Simulation summary

Hg3Zn3S5Te [P3m1] | LDA | calculated energy band gap 0.0 eV
HBr phase III [Cmc2<sub>1</sub>] | HSE06@PBE | calculated minimum direct energy gap 5.859 eV
In<sub>2</sub>AlGaO<sub>6</sub> [R3] | PET-OMat-S (machine-learned potential) | V/N 11 Å³/atom
LuNiFeO4 [R3m], -3% biaxial strain in the (0001) plane | PBE | lattice parameter along the a axis 3.316 angstrom | c-axis lattice parameter 25.22 angstrom | mass per unit volume 7.332 g/cm³ | mean nearest-neighbour (NN) spacing 1.963 angstrom | minimum first-shell distance around Fe 1.894 angstrom | largest Fe–ligand distance in the first coordination shell 1.921 angstrom
rutile VO2 [P42/mnm] | RPBE | density of states within about 0.2 eV of the Fermi energy 0.534 states/eV per atom | near-E<sub>F</sub> spin polarization 99.49 % | largest on-site spin moment 1.074 μB
C<sub>5</sub>Si<sub>7</sub> [P3m1], at 1.5 GPa | MEAM (force field) | V/N 12 Å³/atom
Ga<sub>2</sub>Al<sub>2</sub>P<sub>3</sub>As [Pm], +3.6% biaxial strain parallel to (100) | GFN1-xTB (tight binding) | V/N 23 Å³/atom
KH2N [I-4] | MACE-MPA-0 (machine-learned potential) | V/N 19 Å³/atom [lab value: KH2N (P21/m): volume = 13.86 Å³/atom (diffraction)]
PbSnTi<sub>2</sub>O<sub>6</sub> [P4/mmm] | PBE | calculated energy band gap 1.1 eV
SiSe<sub>2</sub> [P6<sub>2</sub>22] | HSE06@PBE | calculated energy band gap 1.8 eV [lab value: SiSe2 (phase not stated): band gap = 2.4 eV]
wurtzite InAs [P6<sub>3</sub>mc] | HSE06 | calculated energy band gap 0.2 eV [lab value: InAs (wurtzite, P63mc): band gap = 0.44 eV (nanostructure, 300 K, polarized photocurrent spectroscopy)]
YScO3 [P63/mmc], -1.5% biaxial strain in the (0001) plane | LAK | E<sub>strain</sub> 5.559 meV/atom | average in-plane stress (tensile positive) -4.744 GPa
monoclinic MoMnB8 (molybdenum manganese boride) [P2/m] | PBEsol | calculated energy band gap 0.0 eV
Rb<sub>2</sub>Mg<sub>2</sub>SbBi [P4mm], +2% strain along the [001] axis, no transverse cell relaxation | HSE06@PBE | calculated energy band gap 1.1 eV
rhombohedral Bi<sub>2</sub>Se<sub>3</sub>, +1.6% biaxial strain parallel to (0001) | PBE+D3(BJ) (remark: without LO-TO splitting) | highest optical phonon frequency at Γ 173 cm⁻¹ [lab value: unstrained Bi2Se3 (R-3m): highest zone-centre phonon = 172.5 cm⁻¹ (Raman)]
ZrSn<sub>3</sub>S<sub>8</sub>, sheet, in-plane ε<sub>xx</sub> = ε<sub>yy</sub> = +1.2% | r2SCAN | electron affinity 5.9 eV
V<sub>2</sub>CN [P4/mmm], -1.6% biaxial strain parallel to (110) | PBE | lattice strain Δd/d<sub>0</sub> of the (110) planes 0.735 %
SiO<sub>2</sub> [C2], +1% biaxial strain parallel to (001) | LDA | calculated minimum direct energy gap 6.566 eV [lab value: unstrained SiO2 (P42/mnm): optical gap = 8.75 eV (single crystal, 290 K, optical absorption threshold)]
Cd<sub>2</sub>SSe [I2<sub>1</sub>2<sub>1</sub>2<sub>1</sub>], +1% biaxial strain parallel to (001) | HSE06@PBE | calculated minimum direct energy gap 1.515 eV
Pb<sub>2</sub>TiZrO<sub>6</sub> [Pmm2] | PBE | E<sub>form</sub> -2.4 eV/atom
cubic PbTiO<sub>3</sub> [Pm-3m] | r2SCAN (remark: without LO-TO splitting) | highest optical phonon frequency at Γ 485 cm⁻¹ [lab value: PbTiO3 (tetragonal, P4mm): highest zone-centre phonon = 794 cm⁻¹ (single crystal, A1(LO3) mode, Raman)]
Mg<sub>4</sub>ZnO<sub>5</sub> [I4/mmm] | rigid-ion Morse (force field) | elastic modulus C<sub>44</sub> 108.4 GPa | VRH Poisson's ratio 0.251 | v<sub>L</sub> (polycrystal) 8.510 km s⁻¹ | polycrystalline shear wave velocity 4.910 km s⁻¹ | Θ<sub>D</sub> (elastic) 768.1 K
Na3InF6 [Fm-3m] | PBEsol (remark: doubtful) | hole conductivity effective mass (directional harmonic mean) 2.862 m₀
MoSiC2 [P-4m2] | PBE | E<sub>form</sub> 0.4 eV/atom
YGa<sub>2</sub>N<sub>3</sub> [Cmcm], constrained to the YSc<sub>2</sub>N<sub>3</sub> lattice | PBE | minimum optical phonon frequency ω<sub>min</sub> at the Γ point (imaginary modes negative) -256.2 cm⁻¹
CdHgZn<sub>2</sub>S<sub>4</sub> [P3m1], -3% biaxial (0001) strain at constant perpendicular cell length | PBE | calculated energy band gap 0.7 eV
Ag<sub>2</sub>ClBr [R-3m], +3% biaxial strain parallel to (0001) | GFN1-xTB (tight binding) | E<sub>strain</sub> 2.833 meV/atom | average in-plane stress (tensile positive) 0.693 GPa
TiSnTeSSe<sub>2</sub>, sheet, in-plane ε<sub>xx</sub> = ε<sub>yy</sub> = +1% | rSCAN | ionization potential 5.9 eV
SiC [P3m1], +2.4% biaxial (10-10) strain at constant perpendicular cell length | PBEsol | static k value 11 [lab value: unstrained SiC (hexagonal, P63mc): static permittivity = 10 (300 K)]
Sr2SnRuO6 [I4/m] | LDA | density of states within about 0.2 eV of the Fermi energy 0.508 states/eV per atom | near-E<sub>F</sub> spin polarization -93.43 % | largest on-site spin moment 1.369 μB
cubic BAs, -2.4% biaxial strain parallel to (001) | PET-OMat-S (machine-learned potential) (remark: without LO-TO splitting) | highest optical phonon frequency at Γ 711 cm⁻¹ [lab value: unstrained BAs (zinc blende, F-43m): highest zone-centre phonon = 697.7 cm⁻¹ (single crystal, Raman spectroscopy)]
AlB<sub>2</sub>N<sub>3</sub> [C2/m] | rev-vdW-DF2 | E<sub>form</sub> -1.0 eV/atom